PBE0 run on ScIn2GaO6 (R3, no. 146), Pb_{Ga} defect, sublattice concentration 1/4 finished: calculated widest DOS gap near the Fermi level E_F = 1.663 eV, calculated occupied-unoccupied gap = 1.224 eV, maximum atom-resolved spin moment = 0.148 Bohr magnetons
LDA run on GaB4P5 (Cm), Si substituting for B (site 2 of 4), 1 in 12 finished: calculated widest DOS gap near the Fermi level E_F = 0.688 eV, calculated occupied-unoccupied gap = 0.000 eV
PBE+D3 run on SnC (P63mc, no. 186), neutral v_{C} defect (site 4 of 4), cell size N_atoms = 48 finished: calculated widest DOS gap near the Fermi level E_F = 0.341 eV, calculated occupied-unoccupied gap = 0.000 eV
PBEsol run on SnSe2 (I-42d, no. 122), Cl_{Se} defect, sublattice concentration 1/20 finished: calculated widest DOS gap near the Fermi level E_F = 0.628 eV, calculated occupied-unoccupied gap = 0.000 eV; vs experimental value: undoped SnSe2 (trigonal, P-3m1): band gap = 0.97 eV
PBE run on ordered Ge0.5Si2.5N4 (R-3m, no. 166), C_{N} defect (next to 4 Si), 12.5% C doping (remark: doubtful: the moment doesn't fit the electron count, so bands are partly filled on this k-mesh) finished: calculated widest DOS gap near the Fermi level E_F = 1.022 eV, calculated occupied-unoccupied gap = 0.000 eV
HSE06 run on Li8P2BrCl (P2/m, no. 10), neutral v_{P} defect (site 2 of 2), cell size N_atoms = 24 finished: calculated widest DOS gap near the Fermi level E_F = 0.992 eV, calculated occupied-unoccupied gap = 0.000 eV
PBEsol run on GaAl2N3 (P2, no. 3), neutral H_{i} defect, cell size N_atoms = 24 (remark: doubtful: it relaxed to a cell whose proportions differ from the given one's by over 8%) finished: calculated widest DOS gap near the Fermi level E_F = 3.010 eV, calculated occupied-unoccupied gap = 0.000 eV; vs experimental value: GaAl2N3 (alloy, P63mc): band gap = 4.87 eV (film, optical transmittance and reflectance)
PBE+D3(BJ) run on 2H-WSe2, neutral O_{i} defect, cell size N_atoms = 24 finished: calculated widest DOS gap near the Fermi level E_F = 0.775 eV, calculated occupied-unoccupied gap = 0.775 eV; vs experimental value: undoped WSe2 (layer-type, P63/mmc): band gap = 1.2 eV
HSE06 run on rhombohedral CrCl3 finished: calculated widest DOS gap near the Fermi level E_F = 3.829 eV, calculated occupied-unoccupied gap = 3.829 eV, maximum atom-resolved spin moment = 3.009 Bohr magnetons; vs experimental value: optical gap = 1.76 eV (single crystal, low-temperature absorbance), ordered moment = 2.86 μB (single crystal, for Cr, 5.5 K, single-crystal neutron diffraction)
PBEsol run on In3Ga2AlP6 (P3m1, no. 156), Si_{Ga} defect (site 1 of 2), sublattice concentration 1/6 (remark: doubtful) finished: calculated widest DOS gap near the Fermi level E_F = 0.263 eV
r²SCAN run on In2Ga5P7 (Imm2, no. 44), Pb_{In} defect, sublattice concentration 1/4 finished: calculated widest DOS gap near the Fermi level E_F = 0.725 eV, calculated occupied-unoccupied gap = 0.000 eV
PBE run on In2GaAlP4 (R3m, no. 160), Cd_{Al} defect, sublattice concentration 1/4 finished: calculated widest DOS gap near the Fermi level E_F = 0.678 eV, calculated occupied-unoccupied gap = 0.000 eV; vs experimental value: undoped Al0.25Ga0.25In0.5P (alloy, F-43m): band gap = 2.25 eV (disordered alloy, at direct-indirect crossover composition)